Simulation summary

[HSE06] CdHgZn2S4 (space group Cm), at 4 GPa: maximum distance from Hg to its first-shell neighbors = 2.508 Å, relative volume variation = -5.274 %
[PBEsol] ScCo2B2 (space group Fddd) (remark: doubtful: it relaxed to a cell whose proportions differ from the given one's by over 8%): lowest zone-centre optic mode frequency (negative when imaginary) = -118.1 cm^-1
[PBEsol0] zinc pyroarsenate (space group C2/m), at p = 15 GPa: calculated lowest direct band-gap energy E_dir = 6.072 eV
[PBEsol] ordered Mo0.5W2.5Co (space group P-4m2): enthalpy of formation = 0.1 eV atom⁻¹
[HSE12s+SOC] Nb3Se (space group Pm-3n): maximum phonon frequency at Γ (simulation cell) = 297.1 cm^-1, Poisson's ratio (Hill) = 0.290, longitudinal wave velocity of the polycrystalline aggregate = 5.775 km s⁻¹, aggregate shear-wave velocity V_S = 3.138 km s⁻¹, Debye temperature from elastic constants = 408.8 K
[SevenNet-l3i5 (machine-learned potential)] NbWMo4 (space group Cmmm): bulk modulus B = 257 GPa
[LDA] Ag2HfCl2Br4 (space group C2/m) (remark: doubtful: it includes the strain energy of another functional's geometry): enthalpy of formation = -1.2 eV atom⁻¹
[PET-OMat-S (machine-learned potential)] Ag10InSn (space group C2/m), +3% biaxial strain in the (001) plane, other dimensions held (remark: without LO-TO splitting): highest-frequency Γ mode without LO–TO splitting = 127 cm^-1
[DD-RSH-CAM] defect stannite cadmium indium telluride: calculated band gap = 1.5 eV; vs experiment: CdIn2Te4 (I-4): band gap = 1.15 eV (293 K, indirect, unpolarized, optical absorption)
[HSE12s+SOC] MgPb2Sn3Te6 (space group C2/m): calculated lowest direct band-gap energy E_dir = 0.510 eV
[LDA+SOC] LiYSe2 (space group P-3m1): orientationally averaged effective hole mass (harmonic average) = 0.396 m0
[HSE06] YCuIn (space group P63/mmc): enthalpy of formation = -0.5 eV atom⁻¹
[PBEsol] Y2GeO5 (space group Cmc21), +1% biaxial strain in the (001) plane: cell volume per atom = 13 A^3/atom; vs experiment: unstrained Y2GeO5 (C2/c): volume = 14.09 Å³/atom (300 K, diffraction)
[PET-OMAD-S (machine-learned potential)] NbRhCo2 (space group P4/mmm): shear modulus (VRH average) = 136.5 GPa, Young's modulus E in the Hill approximation = 341.2 GPa, single-crystal elastic constant C11 = 363.6 GPa, single-crystal elastic constant C12 = 189.2 GPa, single-crystal elastic constant C13 = 149.5 GPa, single-crystal elastic constant C33 = 346.5 GPa
[optB88-vdW] ordered Mg0.4Cd0.6S0.6Se0.4 (space group R3m), +3% biaxial strain in (0001), no Poisson relaxation: calculated lowest direct band-gap energy E_dir = 0.813 eV
[rVV10] Tl2Ga2S3Te (space group P3m1) (remark: without LO-TO splitting): highest-frequency Γ mode without LO–TO splitting = 251 cm^-1